First-principles data

| compound | symmetry | system | measured | method | remark | result |
|---|---|---|---|---|---|---|
| Fe2P | P4/nmm | - | Fe2P (hexagonal Fe2P type, P-62m): saturation moment per atom 0.9567 μB (magnetisation) | GGA-PBE | - | total magnetic moment per atom 0.92 Bohr magnetons per atom |
| tetragonal CeFeCoGe₂ | #119 | +2% biaxial strain in the (001) plane | - | GGA-PBEsol | - | lattice parameter along the a axis 4.078 Å; lattice parameter c 9.725 Å; density 8.218 g/cc; mean distance to the closest neighbouring atom 2.502 Å; distance from cerium to the closest atom in its first coordination shell 3.158 Å; longest Ce–X distance (X = first-shell neighbor) 3.173 Å |
| Ti3SeS2 | P-6m2 | -0.5% uniaxial strain along [0001] | - | GGA-PBE | doubtful | near-Fermi-level density of states (DOS, window half-width ≈ 0.2 eV) 0.229 states/eV per atom |
| orthorhombic K₂AuAs | #63 | -1% biaxial strain in the (001) plane | - | GGA-PBEsol | doubtful | hole effective mass (harmonic mean over directions) 1.258 m_e |
| trigonal PdNi₂ | #164 | +1% uniaxial strain along [0001] | - | MEAM (force field) | - | strain-induced change in total energy 0.949 meV per atom; tension-positive uniaxial stress 2.436 GPa |
| rhombohedral ordered Sc₀.₆Al₀.₄N | #166 | - | - | GGA-PBEsol | - | heat of formation -1.74 eV/atom |
| rammelsbergite (NiAs₂) | #58 | - | - | LDA (VWN) | - | near-Fermi-level density of states (DOS, window half-width ≈ 0.2 eV) 0.401 states/eV per atom |
| tetragonal GeNi₂O₄ | #121 | - | GeNi2O4 (cubic, Fd-3m): ordered moment 2.2 μB (for Ni, 4.2 K) | GGA-PBEsol | - | largest atomic spin magnetic moment 1.544 μ_B |
| rhombohedral CrAl₃O₆ | #146 | at 3 GPa | - | HSE | - | total magnetic moment per atom 0.30 Bohr magnetons per atom |
| monoclinic Hg₂SO₄ | #13 | -3% biaxial strain in the (001) plane | - | rev-vdW-DF2 | - | hole effective mass (harmonic mean over directions) 0.497 m_e; strain-induced change in total energy 5.335 meV per atom; mean in-plane stress (negative in compression) -1.403 GPa |
| tetragonal GeO₂ | - | +2% uniaxial strain along [100] | unstrained GeO2 (P42/mnm): static permittivity 14.5 (single crystal, in the basal plane, infrared reflectance) | GGA-PBEsol | - | total (electronic + ionic) dielectric constant 14.4 |
| orthorhombic AuGaPAs | #25 | - | - | GGA-PBEsol | - | speed of sound (shear waves, polycrystal) 1.747 km s⁻¹; θD from elastic constants 211.0 K |
| tetragonal BaZn₂As₂ | - | - | a = 4.12, c = 13.578 Å (powder, XRD) | GGA-PBE | - | density 5.880 g/cc; mean distance to the closest neighbouring atom 2.770 Å; lattice parameter along the a axis 4.158 Å; lattice parameter c 13.65 Å; average Zn-site bond length (4 nearest neighbors) 2.593 Å |
| orthorhombic ordered NaCoP₀.₂₅As₀.₇₅ | #25 | - | - | DFT-LDA | doubtful: it includes the strain energy of another functional's geometry | heat of formation -0.41 eV/atom |
| monoclinic CuGaBr₄ | #12 | -1% uniaxial strain along [010] | - | SevenNet-l3i5+D3(BJ) (machine-learned potential) | - | strain-induced change in total energy 0.303 meV per atom; tension-positive uniaxial stress -0.415 GPa |
| cubic CuO | #225 | - | CuO (monoclinic tenorite, C2/c): highest zone-centre phonon 633.5 cm⁻¹ (powder, in situ Raman) | PET-MAD-S 1.6 (machine-learned potential) | without LO-TO splitting | top zone-centre optical mode 375 1/cm |
| cubic Si₃C₅ | #215 | - | - | GGA-PBE | - | lattice parameter along the a axis 4.202 Å; density 3.230 g/cc; mean distance to the closest neighbouring atom 1.746 Å; distance from carbon to the closest atom in its first coordination shell 1.668 Å; longest C–X distance (X = first-shell neighbor) 1.876 Å |
| Si-XII | - | -0.5% uniaxial strain along [0001] | - | r²SCAN | - | strain-induced change in total energy 0.207 meV per atom; tension-positive uniaxial stress -0.710 GPa |
| Se | Pbam | - | Se (P21/c): volume 29.25 Å³/atom (150 K, diffraction) | r2SCAN+D4 | - | cell volume per atom 25.2 Å3/atom |
| Mg2Br3I | P3m1 | -1.5% uniaxial strain along [11-20] | - | PBE+D3(BJ) | - | strain averaged over the two transverse directions 0.361 % |
| tetragonal PtCo₂Si₃ | #123 | - | - | r²SCAN | - | calculated energy gap 0.00 eV |
| chalcopyrite-type ZnGeP₂ | - | -1% biaxial strain in the (001) plane | unstrained ZnGeP2 (chalcopyrite, I-42d): hole mass 0.5 m_e | GGA-PBE | - | hole effective mass (harmonic mean over directions) 0.184 m_e; strain-induced change in total energy 1.670 meV per atom; mean in-plane stress (negative in compression) -1.263 GPa |
| rhombohedral Li₂Ni₃SbO₈ | #166 | +1.5% biaxial strain in the (0001) plane | - | MACE-MPA-0 (machine-learned potential) | - | cell volume per atom 10.7 Å3/atom |
| rhombohedral CsMnCl₃ | #166 | +3% uniaxial strain along [1-100] | - | GGA-PBEsol | not the ground state | strain averaged over the two transverse directions -0.658 % |
| Sn3GeO8 | Cmmm | - | - | DFT-LDA | doubtful: it includes the strain energy of another functional's geometry | heat of formation -1.98 eV/atom |
| trigonal AgCuPt | #156 | - | - | EAM (force field) | - | cell volume per atom 14.4 Å3/atom |
| hexagonal close-packed Li | - | +2.4% biaxial strain in the (11-20) plane | unstrained Li (P63/mmc): volume 21.34 Å³/atom (78 K, diffraction) | SevenNet-l3i5 (machine-learned potential) | - | cell volume per atom 20.5 Å3/atom |
| Sc3GaN4 | Pmmm | - | - | r²SCAN | - | cell volume per atom 10.9 Å3/atom |
| orthorhombic ordered In₀.₇₅Ga₀.₂₅P | #38 | -1.5% biaxial strain in the (001) plane | - | DFT-LDA | - | conduction-band effective mass 0.06 m_e |
| RuMoGe2Si2 | Amm2 | - | - | MACE-MPA-0 (machine-learned potential) | without LO-TO splitting | top zone-centre optical mode 309 1/cm |
| trigonal LiSbTe₂ | #164 | -1% uniaxial strain along [0001] | - | MACE-MPA-0 (machine-learned potential) | without LO-TO splitting | top zone-centre optical mode 207 1/cm |
| cubic Pb₂FeTaO₆ | #225 | spins ferromagnetic | Pb2FeTaO6 (alloy, R3m): ordered moment 3.08 μB (for Fe, 10 K, neutron powder diffraction) | optB86b-vdW+U | - | largest atomic spin magnetic moment 4.287 μ_B |